Computed values

| Formula | Symmetry | Case | Method | Volume [Å3/atom] | measured |
|---|---|---|---|---|---|
| hexagonal AuCd₅ | P6̄2m, #189 | no spin | DFT-r2SCAN | 20.1 | - |
| monoclinic Li₂NiO₃ | C2/m, #12 | - | r²SCAN+U | 7.9 | - |
| monoclinic La₂C₂Te | C2/c, #15 | - | DFT-r2SCAN | 24.0 | - |
| GaO | Pbca | - | DFT-r2SCAN | 14.3 | - |
| orthorhombic SrZrO₃ | Cmcm, #63 | - | DFT-r2SCAN | 13.9 | SrZrO3 (Pnma): volume = 13.79 Å³/atom (diffraction) |
| Ca2Cd2Te3Se | C2 | - | r²SCAN+rVV10 | 36.9 | - |
| tetragonal Pr₂PbO | P4/nmm, #129 | - | vdW-DF-cx | 25.1 | - |
| cubic Ni₂Zn₃Ge | Fd3̄m, #227 | - | DFT-r2SCAN | 13.0 | - |
| monoclinic Cs₆Ge₂O₇ | P2₁/c, #14 | - | DFT-r2SCAN | 23.4 | - |
| V2Fe3Pt3 | Pmmm | - | DFT-r2SCAN | 13.6 | - |
| thortveitite-type Mg2As2O7 | C2/m | - | r²SCAN+U | 11.8 | volume = 11.77 Å³/atom (diffraction) |
| orthorhombic HfRhGa | Pnma, #62 | - | DFT-r2SCAN | 16.7 | - |
| La2Sc3Ga4 | P21/c | - | r²SCAN+rVV10 | 23.5 | - |
| triclinic CaAs₂P | P1̄, #2 | - | r²SCAN+rVV10 | 22.0 | - |
| β-Ge3N4 | P63/m | - | r²SCANh | 12.2 | - |
| tetragonal Cu₂MgSnTe₄ | I4̄2m, #121 | - | DFT-r2SCAN | 30.0 | - |
| tetragonal LiCuInGaTe₄ | I4̄, #82 | - | r²SCAN+rVV10 | 29.6 | - |
| monoclinic Bi₂O₃ | - | no spin | DFT-r2SCAN | 16.7 | Bi2O3 (P21/c): volume = 16.47 Å³/atom (diffraction) |
| tetragonal La₅GeTe₄ | I4/m, #87 | - | r²SCAN+rVV10 | 33.2 | - |
| tetragonal LaInO | P4/nmm, #129 | - | DFT-HSE06 | 23.9 | - |
| Ba4LaIn4Bi5 | P4nc | - | r²SCAN+rVV10 | 35.2 | - |
| orthorhombic LuYO₃ | Pnma, #62 | - | DFT-r2SCAN | 13.5 | - |
| orthorhombic CaLa₃O₄Se₃ | Amm2, #38 | - | DFT-r2SCAN | 20.9 | - |
| orthorhombic Hf₅Ga₄ | Pnma, #62 | - | DFT-r2SCAN | 19.0 | - |